Computed values

According to hybrid DFT (HSE06), rhombohedral Ba2BiTaO6 has a theoretical largest gap near EF of 3.615 eV and a theoretical energy gap between occupied and unoccupied states of 3.615 eV. Measurements on Ba2BiTaO6 (R-3) find a band gap of 3.2 eV (film, 40 nm, optical absorption).

According to vdW-DF-C09, Sr-site La in BaSrSnO4 in #63 (substitution level 1/6) has a theoretical largest gap near EF of 2.373 eV and a theoretical energy gap between occupied and unoccupied states of 0.000 eV.

At the DFT (LDA) level, Al6P3As2Sb in #6 shows a theoretical largest gap near EF of 0.573 eV and a theoretical energy gap between occupied and unoccupied states of 0.573 eV.

According to DFT (r2SCAN), Al-site Ga (site 6 of 6) in Al6N2P3As in #8 (substitution level 1/18) has a theoretical largest gap near EF of 1.013 eV and a theoretical energy gap between occupied and unoccupied states of 1.013 eV.

According to r2SCAN+rVV10, neutral Se on the Mo site (next to 1 S and 5 Se) in W2Mo3S5Se5 in #8 (30 atoms per supercell) has a theoretical largest gap near EF of 0.370 eV and a theoretical energy gap between occupied and unoccupied states of 0.099 eV.

According to hybrid DFT (HSE06), neutral As on the P site in GaAl3PAs3 in #38 (64 atoms per supercell) has a theoretical largest gap near EF of 2.059 eV and a theoretical energy gap between occupied and unoccupied states of 2.059 eV.

At the hybrid DFT (HSE06) level, Ca5Ge3O11 in #2 shows a theoretical largest gap near EF of 5.192 eV and a theoretical energy gap between occupied and unoccupied states of 5.192 eV.

According to GW (G₀W₀@PBE), vanadium-site Y in barium orthovanadate in #166 (substitution level 1/4) has a theoretical largest gap near EF of 5.738 eV and a theoretical energy gap between occupied and unoccupied states of 5.738 eV. In the lab, undoped Ba3V2O8 (R-3m) shows a band gap of 3.8 eV (powder, diffuse reflectance).

At the hybrid DFT (HSE06) level, CaBi2TiO6 in #146 shows a theoretical largest gap near EF of 4.180 eV and a theoretical energy gap between occupied and unoccupied states of 4.180 eV.

At the hybrid DFT (HSE06) level, a neutral Ag-on-Na antisite in NaAg2PS4 in I-42m (32-atom cell) shows a theoretical largest gap near EF of 2.188 eV and a theoretical energy gap between occupied and unoccupied states of 2.188 eV.

According to DD-RSH-CAM, Cu-site Na in 2H-copper aluminum dioxide in #194 (12.5% Na-doped) has a theoretical largest gap near EF of 4.178 eV and a theoretical energy gap between occupied and unoccupied states of 4.178 eV.

At the HSE12 level, S-site As in ordered BeS0.5Se0.5 in #115 (substitution level 1/16) shows a theoretical largest gap near EF of 2.046 eV, a theoretical energy gap between occupied and unoccupied states of 1.215 eV, a net μ_spin per cell of 1 μB and a largest on-site spin moment of 0.298 μB.